Computed values

At the hybrid DFT (HSE06) level, GaAlSc6Si4 (space group C2/m) (under biaxial strain of -1.6% in the (001) plane) shows a theoretical band gap E_g of 0.00 eV.

According to hybrid DFT (HSE06), NbSbP2O10 (space group P4mm) has a theoretical band gap E_g of 3.20 eV.

Experiment gives unstrained CuGaTe2 (I-42d) a band gap of 1.24 eV (at about 300 K). According to TASK, chalcopyrite copper gallium ditelluride (space group I-42d) (+2% uniaxial strain parallel to [100]) has a theoretical band gap E_g of 1.05 eV.

According to M05-2X, InAsO4 (space group Cmcm) (on the lattice of InVO4) has a theoretical band gap E_g of 6.98 eV.

At the rMGGAC level, AlGa4P3As2 (space group R3m) shows a theoretical band gap E_g of 2.04 eV.

At the DFT (PBEsol) level, Ba2RbSbO (space group P4/mmm) (remark: doubtful: the gap is so narrow that the bands may be crossed or inverted) shows a theoretical band gap E_g of 0.10 eV.

At the hybrid DFT (HSE06) level, CoZnSi (space group P21/m) shows a theoretical band gap E_g of 0.00 eV.

According to DFT (LDA), LiNbFeSn (space group F-43m) has a theoretical band gap E_g of 0.64 eV.

At the DFT (LDA) level, Co4RhTa (space group F-43m) shows a theoretical band gap E_g of 0.00 eV.

Experiment gives unstrained LaAlO3 (perovskite, R-3c) a band gap of 5.6 eV. At the hybrid DFT (HSE06) level, rhombohedral LaAlO3 (space group R-3c) (+2.25% shear strain between [1-100] and [11-20]) shows a theoretical band gap E_g of 5.06 eV.

At the HSE12s level, RuW2Ta (space group Pm) shows a theoretical band gap E_g of 0.00 eV.

At the hybrid DFT (HSE06) level, AlNiCoTi (space group F-43m) shows a theoretical band gap E_g of 0.00 eV.

At the DD-RSH-CAM level, Al5InP6 (space group C222) shows a theoretical band gap E_g of 2.45 eV.

According to hybrid DFT (HSE06), Fe2MgO3 (space group C2/m) (under 1.5 GPa) (remark: not the ground state; doubtful) has a theoretical band gap E_g of 2.71 eV.

At the hybrid DFT (HSE06) level, Al2GaP2Sb (space group I-4m2) (-1.2% uniaxial strain parallel to [001]) shows a theoretical band gap E_g of 1.66 eV.

According to hybrid DFT (HSE06), Si7C (space group Pm) (constrained to the Ge7C lattice) (remark: doubtful) has a theoretical band gap E_g of 0.20 eV.